First-principles data

rock-salt GeTe by MACE-MPA-0 (machine-learned potential) -> longitudinal wave speed c_L in a polycrystal 3.876 km s⁻¹, v_t (polycrystal) 2.294 km s⁻¹, Θ_D (elastic) 251.8 K [experiment: GeTe (R3m): Debye temperature = 166 K (calorimetric, low-temperature limit); GeTe (rhombohedral, R3m): longitudinal speed of sound = 3.384 km/s (ceramic, 300 K, ultrasonic flaw detector), transverse speed of sound = 1.959 km/s (ceramic, 300 K, ultrasonic flaw detector)]
cubic ReO3 by PET-OMAD-S (machine-learned potential) -> longitudinal wave speed c_L in a polycrystal 7.575 km s⁻¹, v_t (polycrystal) 4.242 km s⁻¹, Θ_D (elastic) 595.3 K [experiment: Debye temperature = 460 K (ReO3 type, calorimetric, from low-temperature specific heat)]
B1 YAs by MACE-MPA-0 (machine-learned potential) -> longitudinal wave speed c_L in a polycrystal 5.121 km s⁻¹, v_t (polycrystal) 3.030 km s⁻¹, Θ_D (elastic) 342.0 K
cubic Ag2O (Pn-3m, #224) by MACE-MPA-0 (machine-learned potential) -> longitudinal wave speed c_L in a polycrystal 3.098 km s⁻¹, v_t (polycrystal) 0.718 km s⁻¹, Θ_D (elastic) 91.75 K [experiment: Debye temperature = 90 K]